Simulation summary

ordered PtGe0.5Si0.5 (Pmma, No. 51), -2% (001) biaxial strain / r2SCAN / lattice constant a: 4.851 Å / lattice constant b: 4.856 Å / lattice constant c: 5.066 Å / density: 13.66 g/cm³ / mean distance to the nearest neighbour: 2.495 Å / shortest distance from Ge to its first shell of neighbours: 2.491 Å
Ba2ScGaO4F2 (I4/mmm, No. 139), +0.5% (110) biaxial strain / LDA / lattice constant a: 5.640 Å / lattice constant c: 8.259 Å / density: 6.211 g/cm³ / mean distance to the nearest neighbour: 2.147 Å / shortest distance from F to its first shell of neighbours: 2.055 Å / longest distance from F to its first shell of neighbours: 2.075 Å
ZrVZn (P-62c, No. 190) / PBE / lattice constant a: 7.908 Å / lattice constant c: 5.776 Å
TiSi2C2Sn (P3m1), at 2 GPa / PBEsol / lattice constant a: 3.076 Å / lattice constant c: 10.21 Å / density: 4.899 g/cm³ / mean distance to the nearest neighbour: 2.057 Å / shortest distance from C to its first shell of neighbours: 1.868 Å / longest distance from C to its first shell of neighbours: 1.897 Å
ZrTaTi2Si4 (Cmmm), -1.5% biaxial strain in the (001) plane / PBEsol / lattice constant a: 7.236 Å / lattice constant b: 8.797 Å / lattice constant c: 3.821 Å / density: 6.558 g/cm³ / mean distance to the nearest neighbour: 2.623 Å / shortest distance from Ta to its first shell of neighbours: 2.593 Å
ordered GaAs0.25Sb0.75 (Amm2, No. 38), -1% uniaxial strain parallel to [010] / PBE / lattice constant a: 4.321 Å / lattice constant b: 8.549 Å / lattice constant c: 12.24 Å / density: 5.281 g/cm³ / mean distance to the nearest neighbour: 2.590 Å / shortest distance from As to its first shell of neighbours: 2.530 Å
ordered Sc0.8In0.2N (Immm, No. 71), +1.6% (010) biaxial strain / PBE / lattice constant a: 3.282 Å / lattice constant b: 4.511 Å / lattice constant c: 16.34 Å / density: 5.006 g/cm³ / mean distance to the nearest neighbour: 2.252 Å / shortest distance from In to its first shell of neighbours: 2.256 Å
silicon carbide (SiC) (P3m1, No. 156), -1.5% (0001) biaxial strain / PBE / lattice constant a: 3.048 Å / lattice constant c: 12.70 Å / density: 3.259 g/cm³ / mean distance to the nearest neighbour: 1.873 Å / shortest distance from Si to its first shell of neighbours: 1.873 Å / longest distance from Si to its first shell of neighbours: 1.899 Å [measured: unstrained SiC (phase not stated): density 3.16 g/cm³ (ceramic, 293 K, sintered)]
TiNb (Pmm2) / PBEsol / lattice constant a: 2.712 Å / lattice constant b: 4.660 Å / lattice constant c: 8.138 Å / density: 6.819 g/cm³ / mean distance to the nearest neighbour: 2.697 Å
NiCoPt2 (Cmmm) / PBEsol / lattice constant a: 5.344 Å / lattice constant b: 7.225 Å / lattice constant c: 2.671 Å / density: 16.35 g/cm³ / mean distance to the nearest neighbour: 2.614 Å / shortest distance from Ni to its first shell of neighbours: 2.614 Å
Al3Ga3WO12 (R3, No. 146), under an applied pressure of 9 GPa / PBEsol / lattice constant a: 8.636 Å / lattice constant c: 8.086 Å / density: 6.352 g/cm³ / mean distance to the nearest neighbour: 1.869 Å / shortest distance from Al to its first shell of neighbours: 1.828 Å / longest distance from Al to its first shell of neighbours: 2.005 Å
GeSi5C5Sn (P3m1, No. 156), -2.4% (0001) biaxial strain / rev-vdW-DF2 / lattice constant a: 3.016 Å / lattice constant c: 18.93 Å / density: 4.364 g/cm³ / mean distance to the nearest neighbour: 1.941 Å / shortest distance from Ge to its first shell of neighbours: 2.505 Å / longest distance from Ge to its first shell of neighbours: 2.505 Å
Sn2GePb (P3m1, No. 156), -2% uniaxial strain parallel to [0001] / PBEsol / lattice constant a: 4.521 Å / lattice constant c: 7.352 Å / density: 6.600 g/cm³ / mean distance to the nearest neighbour: 2.736 Å / shortest distance from Pb to its first shell of neighbours: 2.709 Å / longest distance from Pb to its first shell of neighbours: 2.825 Å
3R-molybdenum disulfide (R3m, No. 160), under an applied pressure of 2 GPa / PBE+D3(BJ) / lattice constant a: 3.136 Å / lattice constant c: 17.52 Å / density: 5.344 g/cm³ / mean distance to the nearest neighbour: 2.392 Å / shortest distance from Mo to its first shell of neighbours: 2.391 Å / longest distance from Mo to its first shell of neighbours: 2.393 Å [measured: MoS2 (3-layer polytype, R3m) at ambient pressure: a = 3.17, c = 18.38 Å; MoS2 (3R, R3m) at ambient pressure: density 5.0098 g/cm³ (single crystal)]
Ga2NAs (Pmn21, No. 31) / r2SCAN / lattice constant a: 3.591 Å / lattice constant b: 7.314 Å / lattice constant c: 4.969 Å / density: 5.811 g/cm³ / mean distance to the nearest neighbour: 2.072 Å / shortest distance from Ga to another atom: 1.966 Å
LaB2 (P6/mmm, No. 191), -1.5% (11-20) biaxial strain / PBEsol / lattice constant a: 3.265 Å / lattice constant c: 4.196 Å / density: 6.800 g/cm³ / mean distance to the nearest neighbour: 2.178 Å / shortest distance from B to its first shell of neighbours: 1.858 Å / longest distance from B to its first shell of neighbours: 1.915 Å
GaAl2N3 (P63mc) / PBEsol / lattice constant a: 3.135 Å / lattice constant c: 15.18 Å / density: 4.260 g/cm³ / mean distance to the nearest neighbour: 1.905 Å
YLuTa2O8 (P2) / PBE / lattice constant a: 5.100 Å / lattice constant b: 5.581 Å / lattice constant c: 5.283 Å / density: 8.365 g/cm³ / mean distance to the nearest neighbour: 1.986 Å / β of the conventional cell: 95.65 °
Cr2GeO5 (Cmc21, No. 36) / PBE+U / lattice constant a: 14.25 Å / lattice constant b: 5.474 Å / lattice constant c: 5.163 Å
MgCrFe4O8 (Imm2) / PBE+U / lattice constant a: 5.999 Å / lattice constant b: 6.046 Å / lattice constant c: 8.750 Å
AlB3N4 (Imm2, No. 44), under an applied pressure of 0.5 GPa / PBE+D3(BJ) / lattice constant a: 2.636 Å / lattice constant b: 13.04 Å / lattice constant c: 4.703 Å / density: 2.371 g/cm³ / mean distance to the nearest neighbour: 1.499 Å / shortest distance from N to its first shell of neighbours: 1.366 Å
Ga2AlInAsBi3 (Cm, No. 8), +2% uniaxial strain parallel to [010] / PBEsol / lattice constant a: 14.72 Å / lattice constant b: 4.494 Å / lattice constant c: 7.612 Å / density: 6.590 g/cm³ / mean distance to the nearest neighbour: 2.634 Å / shortest distance from Al to its first shell of neighbours: 2.588 Å
InGaS3 (R32, No. 155), -0.8% (0001) biaxial strain / PBEsol / lattice constant a: 6.314 Å / lattice constant c: 17.15 Å / density: 4.725 g/cm³ / mean distance to the nearest neighbour: 2.464 Å / shortest distance from Ga to its first shell of neighbours: 2.410 Å / longest distance from Ga to its first shell of neighbours: 2.525 Å
Li2NbBiO6 (R-3), +1.5% biaxial strain in the (0001) plane / PBE / lattice constant a: 5.346 Å / lattice constant c: 14.29 Å / density: 5.803 g/cm³ / mean distance to the nearest neighbour: 2.006 Å / shortest distance from O to its first shell of neighbours: 1.988 Å / longest distance from O to its first shell of neighbours: 2.149 Å
orthorhombic TiNiSi (Pnma, No. 62) / PBEsol / lattice constant a: 6.093 Å / lattice constant b: 3.626 Å / lattice constant c: 6.953 Å / density: 5.822 g/cm³ / mean distance to the nearest neighbour: 2.375 Å [measured: a = 6.139 Å (powder, Guinier X-ray diffraction, on the paper's own axes)]
Ge2Sb2Se2Te3 (Cm, No. 8), -0.75% (100) biaxial strain / PBEsol / lattice constant a: 13.01 Å / lattice constant b: 5.794 Å / lattice constant c: 9.205 Å / density: 6.216 g/cm³ / mean distance to the nearest neighbour: 2.739 Å / shortest distance from Se to its first shell of neighbours: 2.532 Å
NbWO4 (P-6m2), +1.5% biaxial strain in the (0001) plane / PBE+D3(BJ) / lattice constant a: 2.935 Å / lattice constant c: 9.794 Å / density: 7.745 g/cm³ / mean distance to the nearest neighbour: 2.072 Å / shortest distance from W to its first shell of neighbours: 2.076 Å / longest distance from W to its first shell of neighbours: 2.076 Å
Sr3CoNb2O9 (C2, No. 5) / PBE+U / lattice constant a: 9.934 Å / lattice constant b: 5.725 Å / lattice constant c: 7.050 Å / β of the conventional cell: 90.00 °
defect chalcopyrite zinc aluminum selenide / PBE / lattice constant a: 5.627 Å / lattice constant c: 10.98 Å / density: 4.157 g/cm³ / mean distance to the nearest neighbour: 2.434 Å / shortest distance from Al to its first shell of neighbours: 2.423 Å / longest distance from Al to its first shell of neighbours: 2.427 Å [measured: a = 5.556, c = 10.889 Å (X-ray diffraction), density 4.37 g/cm³ (direct experimental density, not x-ray)]
LuMn6Sn4Ge2 (P6/mmm) / PBE / lattice constant a: 5.330 Å / lattice constant c: 8.681 Å
Ni3Pd (Fm-3m, No. 225), under an applied pressure of 7.5 GPa / PBE / lattice constant a: 5.729 Å / density: 9.979 g/cm³ / mean distance to the nearest neighbour: 2.481 Å / shortest distance from Ni to its first shell of neighbours: 2.481 Å / longest distance from Ni to its first shell of neighbours: 2.481 Å / change in volume: -3.787 %
TiNbS4 (R-3m, No. 166) / PBEsol / lattice constant a: 4.511 Å / lattice constant c: 16.21 Å / density: 4.692 g/cm³ / mean distance to the nearest neighbour: 2.448 Å / shortest distance from Nb to another atom: 2.459 Å